Calculations on Mn3FeCo2 in P4/mmm with MEAM (force field) yield a shear modulus (Hill average) of 45.31 GPa, a Young's modulus (Hill average) of 124.8 GPa, an elastic constant C11 of 183.9 GPa, an elastic constant C12 of 167.9 GPa, an elastic constant C13 of 153.4 GPa and an elastic constant C33 of 211.7 GPa.

With PET-OMAD-S (machine-learned potential), we obtain for Li8Si in I4/mmm a lowest optical phonon at the zone centre (negative if imaginary) of 115.8 cm⁻¹.

Calculations on AuBGeS4 in I-4 (in the unit cell of AgBGeS4) with PET-MAD-S 1.6 (machine-learned potential) yield an elastic constant C44 of 20.27 GPa, a Poisson's ratio (Hill average) of 0.344, a longitudinal speed of sound in a polycrystal of 4.407 km/s, a transverse speed of sound in a polycrystal of 2.151 km/s and an elastic Debye temperature of 264.8 K.

Calculations on LuMn2Sn2 in I4/mmm with DFT-r2SCAN (remark: not the ground state) yield a volume of 22 Å³ per atom.

With MACE-MPA-0 (machine-learned potential), we obtain for Ni2Au3CuSn6 in P-31c a formation energy of -0.2 eV per atom.

With PET-OMat-S (machine-learned potential), we obtain for Ba6MgAu in I4/mmm a volume of 50 Å³ per atom.

With rSCAN, we obtain for a sheet of BiOI (+0.75% biaxial strain in its plane) a hole mass (harmonic mean over directions) of 0.503 m_e, an energy relative to the unstrained cell of 1.043 meV/atom and a mean in-plane stress, positive in tension of 0.908 N/m.

With DFT-r2SCAN, we obtain for YSc2In3N6 in Cm (remark: doubtful: it includes the strain energy of another functional's geometry) a formation energy of -1.0 eV per atom.

Calculations on YbOCl (ytterbium oxide chloride) in R-3m with HSE06+BSE yield a binding energy of the lowest direct exciton of 0.944 eV, an energy of the lowest bright exciton of 5.832 eV and a refractive index at 589 nm with excitons of 1.982.

With HSE06+D3, we obtain for BiSc5Se6Te3 in P3m1 a density of 5.199 g/cm³, a mean distance to the nearest neighbour of 2.726 Å, a lattice constant a of 4.013 Å, a lattice constant c of 29.55 Å and a mean distance from the Sc site to its 6 nearest neighbours of 2.828 Å.

With HSEsol, we obtain for BaPb2Nb2O8 in R3m a calculated smallest direct gap of 5.017 eV.

With GFN1-xTB (tight binding), we obtain for In6PAs5 in C222 a volume of 28 Å³ per atom.

With DFT-r2SCAN, we obtain for Ni2Pd4Ge3 in Amm2 (-2% biaxial strain in the (001) plane) a longest distance from Ni to its first shell of neighbours of 3.107 Å.

With rev-vdW-DF2, we obtain for NF in P-1 a mean distance to the nearest neighbour of 1.276 Å and a mean distance from the F site to its first shell of neighbours of 1.441 Å.

Calculations on Ag2InAlSSe3 in P1 with DFT-r2SCAN yield an onset of strong absorption (10 per μm) of 2.524 eV, a reflectance at 589 nm of 23.76 %, a refractive index at 589 nm of 2.883, an extinction coefficient at 589 nm of 0.219, a refractive index at 193 nm of 2.247 and an extinction coefficient at 193 nm of 1.709.

With MACE-MPA-0 (machine-learned potential), we obtain for Sr2SiH8 in C2/m a formation energy of -0.3 eV per atom.

Calculations on In3Al2As4Sb in R3m (in the unit cell of In3Al2P4Sb) with DFT-HSE06 yield a calculated smallest direct gap of 1.219 eV.

Calculations on CaAg2 in Imma (ε_biax = +1% in the (001) plane) with mBEEF (remark: doubtful: the k-mesh, or the interpolation on it, may be too coarse) yield a density of states within about 0.2 eV of the Fermi level of 0.373 states/eV per atom.

Calculations on Zn6S2SeTe3 in P3m1 with DFT-HSE06 yield a calculated smallest direct gap of 1.288 eV.

Calculations on InGeTe3 in R-3 (ε_biax = -1.5% in the (0001) plane) with HSE06+D3 yield a lattice constant a of 7.012 Å, a lattice constant c of 22.12 Å, a density of 6.032 g/cm³, a mean distance to the nearest neighbour of 2.613 Å, a shortest distance from Te to its first shell of neighbours of 2.558 Å and a longest distance from Te to its first shell of neighbours of 2.558 Å. As measured, unstrained InGeTe3 (R-3) has a = 7.086, c = 21.206 Å (single crystal, 293 K, single-crystal X-ray diffraction).

Calculations on NbFeIrNi in Pmmm ((001) in-plane biaxial strain of -4.5%, no out-of-plane cell relaxation) with DFT-PBEsol yield a magnetic moment of 0.2 μB per atom.

Calculations on K4CdCl6 (tetrapotassium cadmium hexachloride) in R-3c (ε_biax = +1.5% in the (0001) plane) with evGW0@r²SCAN yield a calculated smallest direct gap of 7.329 eV.

With HSE06+D3(BJ), we obtain for C8H9NSe in P-1 (remark: doubtful: the cell isn't fully relaxed; without LO-TO splitting) a highest zone-center phonon of 3269 cm⁻¹.

With DD-r²SCANH, we obtain for C6H4S4 in P-1 a calculated band gap of 3.6 eV.